We ran SevenNet-0+D3(BJ) (machine-learned potential) on zinc-blende BeS ((110) biaxial strain, ε = +0.75%) and found that its average volume per atom is 14 Å^3/atom.
When CaCo2O6 (P-31m) (+1.5% uniaxial strain along [11-20]) is calculated with HSE06 hybrid DFT (remark: doubtful: the cells may be in different spin or electronic states, so their differences needn't come from the stated change), the average volume per atom is 11 Å^3/atom.
When TiTa2Si2C5 (P3m1) is calculated with rVV10, the average volume per atom is 13 Å^3/atom.
When the Ti-V compound TiV3 (Fm-3m) is calculated with DFT-LDA, the average volume per atom is 13 Å^3/atom.
We ran DFT (PBEsol) on Hf4BN (Cmmm) and found that its average volume per atom is 16 Å^3/atom.
We ran r2SCAN meta-GGA on Zn4OTeS2 (P-42m) and found that its average volume per atom is 19 Å^3/atom.
When ZnY2GeN4 (I-4) is calculated with r2SCAN meta-GGA, the average volume per atom is 14 Å^3/atom.
We ran DFT (PBEsol) on MoN2 (molybdenum nitride) (P63/mmc) (+1.6% strain applied along the [1-100] axis) and found that its average volume per atom is 9 Å^3/atom.
We ran DFT (PBEsol) on Al2GaPSb2 (P3m1) ((0001) biaxial strain, ε = +1.2%) and found that its average volume per atom is 27 Å^3/atom.
We ran r2SCAN+D3(BJ) on Cl3F (Cmc21) and found that its average volume per atom is 24 Å^3/atom.
We ran SG4 on Ge7C (Amm2) and found that its average volume per atom is 20 Å^3/atom.
When rock-salt BaO (Fm-3m) is calculated with AFQMC, the average volume per atom is 21 Å^3/atom.
When In (I4/mmm) is calculated with GAM (remark: doubtful), the average volume per atom is 27 Å^3/atom. In experiments on In (I4/mmm), the volume is 26.02 Å³/atom (diffraction).
We ran HSE06 hybrid DFT on SnPbSSe (P2/m) (-0.5% strain applied along the [100] axis) and found that its average volume per atom is 27 Å^3/atom.
When Cd3Zn2Te5 (cadmium zinc telluride) (R3m) (+3% strain applied along the [11-20] axis) is calculated with Stillinger-Weber (force field), the average volume per atom is 32 Å^3/atom.
When HfTi3C2 (hafnium titanium carbide) (Pm) is calculated with HSEsol, the average volume per atom is 14 Å^3/atom.
When ZnCdAl4O8 (zinc cadmium aluminum oxide) (C2/m) is calculated with MACE-MPA-0 (machine-learned potential), the average volume per atom is 10 Å^3/atom.
We ran r2SCAN+rVV10 on the Y-La-Ni compound Y2LaNi (P4mm) and found that its average volume per atom is 27 Å^3/atom.
We ran HSE06 hybrid DFT on the Ag-Sn compound AgSn2 (C2/m) and found that its average volume per atom is 24 Å^3/atom.
We ran r2SCAN+SOC on Rb2HgF6 (rubidium mercury fluoride) (Fm-3m) and found that its average volume per atom is 18 Å^3/atom.
We ran r2SCAN meta-GGA on the Ag-Sc-Pd compound Ag2ScPd2 (C2/m) and found that its average volume per atom is 17 Å^3/atom.
When GaAlP2 (gallium aluminum phosphide) (P21/m) is calculated with DFT (PBEsol), the average volume per atom is 21 Å^3/atom.
We ran r2SCAN meta-GGA on MoSnO4 (molybdenum tin oxide) (P213) and found that its average volume per atom is 16 Å^3/atom.
We ran r2SCAN meta-GGA on MgCN2 (Pnma) and found that its average volume per atom is 11 Å^3/atom.